DFT results

Task: estimate the r²SCAN+D3(BJ) result for YVOSe2 (C2/m) (at 2.5 GPa).
Answer: volume per atom 17 Å3/atom

Q: What does GGA-PBEsol give for Y2RhNi (P4/mmm, #123) (remark: doubtful)?
A: The density of states N(E) averaged over approximately EF ± 0.2 eV is 0.530 states/eV per atom.

Task: estimate the BEEF-vdW result for paramontroseite VO2 ([001]–[100] shear strain: +3.6%).
Answer: density of states N(E) averaged over approximately EF ± 0.4 eV 0.534 states/eV per atom, spin polarisation in the vicinity of the Fermi level 96.90 %, largest atomic spin magnetic moment 1.073 μ_B, strain energy 2.027 meV/atom and shearing stress 1.623 GPa

Task: estimate the HSEsol result for Mg2La2Pd (I4/mmm, #139) (remark: without LO-TO splitting).
Answer: ω_max(Γ) 223 cm-1

Q: What does r²SCAN+SOC give for δ-NbNi3 (under biaxial strain of +0.8% in the (010) plane)?
A: The density of states N(E) averaged over approximately EF ± 0.2 eV is 0.625 states/eV per atom, the strain energy is 1.855 meV/atom and the mean in-plane stress (negative in compression) is 3.317 GPa.

Q: What does DFT-LDA give for As4Se3SBr4 (Cm)?
A: The harmonic mean of the directional hole effective masses is 0.983 m_e and the E_mix (ref. AsSeBr and AsSBr, both P21/m) is 0.934 meV/atom.

Q: What does r²SCAN give for ZnO (R3m, #160)?
A: The volume per atom is 12 Å3/atom.
In experiments on ZnO (P63mc), the volume is 11.90 Å³/atom (293 K, diffraction).

Q: What does r²SCAN+SOC give for ordered Hg0.75Cd0.25Se0.25Te0.75 (Pmm2, #25)?
A: The ΔEf is -0.3 eV/atom.

Q: What does r²SCAN give for Ca2SnTe3 (Immm, #71)?
A: The ΔEf is -1.3 eV/atom.

Task: estimate the GGA-PBEsol result for SrZrP2O8 (P-3, #147).
Answer: B0 70 GPa

Q: What does HSE give for Hf2MoSiC4 (P3m1, #156)?
A: The lowest zone-center optical phonon frequency (negative if imaginary) is 31.89 cm-1.

Task: estimate the GGA-PBEsol result for ZnNi2AuN (P4/mmm, #123).
Answer: elastic modulus C33 229.9 GPa, elastic modulus C44 39.82 GPa, isotropically averaged Drude plasma energy 3.331 eV, intraband plasma frequency ωp (E ∥ ab) 3.189 eV, Drude plasma energy ħω_p along the c axis 3.599 eV and orientation-averaged ρλ product 13.43 10⁻¹⁶ Ω m²

Q: What does GGA-PBEsol give for CuInAl3GaO8 (R3m, #160)?
A: The volume per atom is 10 Å3/atom.

Task: estimate the HSE result for Zn5Se4Te (I-4m2).
Answer: calculated minimum direct band gap 2.002 eV

Task: estimate the MS1 result for MgCd3Te2SSe (Pm).
Answer: calculated electronic band gap 1.3 eV

Task: estimate the GGA-PBEsol result for TiTaWAg (P4mm, #99) (using the TiTaWRu cell parameters).
Answer: electrical resistivity at 300 K 29 μΩ·cm

Q: What does vdW-DF-C09 give for CsNaHgTe2 (I-4m2, #119)?
A: The B0 is 21 GPa.

Q: What does GGA-PBEsol give for SrPbSO6 (P312, #149)?
A: The lowest zone-center optical phonon frequency (negative if imaginary) is 66.27 cm-1, the ε∞ (isotropic average) is 4.283 and the long-wavelength index of refraction (isotropic average) is 2.070.

Task: estimate the HSE result for ordered Mg0.5Cd0.25Zn0.25O (R3m, #160) (+1% [0001] uniaxial strain).
Answer: calculated electronic band gap 3.0 eV

Task: estimate the HSE result for K2HfH6 (P-62m) (+0.5% biaxial strain in the (0001) plane).
Answer: calculated minimum direct band gap 5.254 eV

Task: estimate the rev-vdW-DF2 result for As5P3 (P3m1).
Answer: density of states N(E) averaged over approximately EF ± 0.2 eV 0.147 states/eV per atom

Q: What does GGA-PBEsol give for Mo2Al3 (P4/m, #83)?
A: The B0 is 163 GPa.

Q: What does PET-MAD-S 1.6 (machine-learned potential) give for BaAu2GaGe (I-4m2)?
A: The ΔEf is -0.6 eV/atom.

Q: What does HSE12s give for Mo4VRu (P4/mmm) (on the lattice of Nb4VRu)?
A: The calculated electronic band gap is 0.0 eV.